crystal  space group  case  functional  remark  result  expt.
orthorhombic InSbSeTe2  No. 44  -  SCAN  -  DOS within ~0.2 eV of EF 0.393 states/eV per atom  -
Ta2Mo2SeTe7  Pm  +0.75% biaxial strain in the (001) plane  r2SCAN+SOC  -  DOS within ~0.4 eV of EF 0.419 states/eV per atom  -
MnFe3  P4/mmm  -  r2SCAN  -  magnetic moment 1.89 μ_B/atom  -
3R-molybdenum(IV) selenide  -  -  rVV10  -  theoretical density 6.598 g/cm3; mean nearest-neighbor separation 2.569 Å; unit cell dimension a 3.360 Å; c-axis lattice parameter 19.60 Å; Se-site bond length averaged over the 3 nearest neighbours 2.570 Å  a = 3.292, c = 19.392 Å (3R); MoSe2 (P63/mmc): density = 6.9 g/cm³
WC  P63mc  -  LDA  -  volume 12.2 Å^3/atom  WC (P-6m2): volume = 10.32 Å³/atom (diffraction)
LaCo2Si  R-3m  -  SevenNet-0 (machine-learned potential)  -  volume 17.3 Å^3/atom  -
rhombohedral Hg2Mg3S4Se  No. 160  (0001) in-plane biaxial strain of +1%  PBEsol  -  strain along the (0001) plane normal -1.026 %  -
hexagonal Sc2InAlO6  No. 187  fixed Sc2GaAlO6 cell  HSE06  -  calculated lowest direct band-gap energy E_dir 4.809 eV  -
trigonal HfZr3N4  No. 164  P-3m1 configuration, 25% heteroatomic pairs  r2SCAN  -  unit cell dimension a 3.173 Å; c-axis lattice parameter 21.89 Å; theoretical density 8.844 g/cm3; mean nearest-neighbor separation 2.280 Å  -
Cd3SeTe2  Cm  Cm order with 44% unlike pairs  PBE0  doubtful: it includes the strain energy of another functional's geometry  total energy with respect to the Cm configuration with 39% unlike-atom pairs 3.159 meV/atom  -
monoclinic GeSiO4  No. 9  -  PBE  -  formation enthalpy -2.20 eV atom⁻¹  -
monoclinic Ti3VSi4  No. 6  at p = 15 GPa  PBEsol  -  volume 13.0 Å^3/atom  -
orthorhombic Ge2SnSe2Te  No. 44  under +1.5% shear between [001] and [100]  PBEsol  -  mean nearest-neighbor separation 2.753 Å; minimum distance from Te to its nearest neighbors 2.786 Å; first-shell Te bond distance (max.) 3.281 Å  -
cubic AuAgSc2  No. 225  -  PBE  without LO-TO splitting  highest phonon wavenumber at q = 0 (without LO–TO splitting) 205 cm⁻¹  -
BiSbS3  -  sheet  PBE+D3(BJ)  -  electron affinity χ 5.18 eV  -
trigonal TiMoN2  No. 164  fixed HfMoN2 cell  WC  -  avg. Fermi velocity vF 3.408 10⁵ m/s  -